Calculated properties

DFT-r2SCAN run on MoRu4Ga3 (I4/mmm) finished: net spin moment = 0.00 μB per atom
DFT-HSE06 run on Cd1 Te4 Zn3 (P-43m) finished: theoretical direct band gap = 2.04 eV, theoretical band-gap energy (incl. SOC) = 1.74 eV
DFT-r2SCAN run on As1 Se4 Y5 (Immm) finished: ρ = 5.77 g/cc, energy above the convex hull of competing phases = 7 meV atom⁻¹, crystal binding energy relative to isolated atoms = 5.36 eV atom⁻¹, DOS at the Fermi level = 0.45 per eV per atom
DFT-r2SCAN run on anatase (TiO2) finished: modulus of rigidity (G) = 62 GPa, modulus of elasticity in tension = 168 GPa; vs observed: TiO2 (P42/mnm): shear modulus 111.6 GPa (Hill average of measured elastic constants); TiO2 (tetragonal): Young's modulus 287 GPa (polycrystal, 293 K)